DFT results

Task: estimate the revPBE0 result for hafnium platinum thallium antimonide (Hf2Pt2TlSb) (space group I-42d).
Answer: theoretical smallest valence-to-conduction band gap at the same k-point 1.697 eV

Q: What does DFT (r2SCAN) give for calcium magnesium selenide (CaMg2Se3) (space group Immm)?
A: The static k value is 19.9.

Q: What does PBEsol+DMFT give for L12 Pd3Fe (under 7.5 GPa)?
A: The theoretical band gap is 0.00 eV.
When Pd3Fe (Pm-3m) at ambient pressure is measured, the band gap is 0 eV (a metal, no gap).

Q: What does GW (G₀W₀@PBEsol) give for cesium rubidium silver antimonide (Cs3Rb2AgSb2) (space group R-3m)?
A: The theoretical band gap is 1.62 eV.

Q: What does DFT-PBEsol give for Sn7Se5Te2 (space group R-3m) (+4.5% shear, axes [11-20] and [0001]) (remark: without LO-TO splitting)?
A: The top zone-centre optical mode is 158 1/cm.

Q: What does HSE06+D3(BJ) give for Sc2CF2 (space group P-3m1)?
A: The formation enthalpy is -2.67 eV per atom.

Q: What does DFT (r2SCAN) give for CsSiS3 (space group P-1) (uniaxially strained by +0.75% along [100])?
A: The lowest Γ-point phonon frequency excluding acoustic modes (imaginary reported as negative) is 52.11 1/cm, the orientationally averaged electronic relative permittivity εr,∞ is 4.243 and the static refractive index n(0) averaged over directions is 2.060.

Q: What does DFT-PBEsol give for Ba2ScAgO4 (space group P4/mmm) (remark: without LO-TO splitting)?
A: The top zone-centre optical mode is 620 1/cm.

Task: estimate the hybrid DFT (HSE06) result for BaCO3 (space group C2/m).
Answer: average volume per atom 15.8 Å^3/atom
In experiments on BaCO3 (Pnma), the volume is 15.19 Å³/atom (diffraction).

Task: estimate the DFT-PBEsol result for BiPO4 (space group Cmcm) (remark: doubtful: two programs disagree under PBEsol).
Answer: static k value 41.2

Q: What does r²SCAN0 give for ordered Mg0.5Cd0.5Se (space group Pmmn)?
A: The theoretical band gap is 2.30 eV.

Q: What does AM05 give for ZrCoBi (space group F-43m) (-1% uniaxial strain along [110])?
A: The average volume per atom is 19.2 Å^3/atom.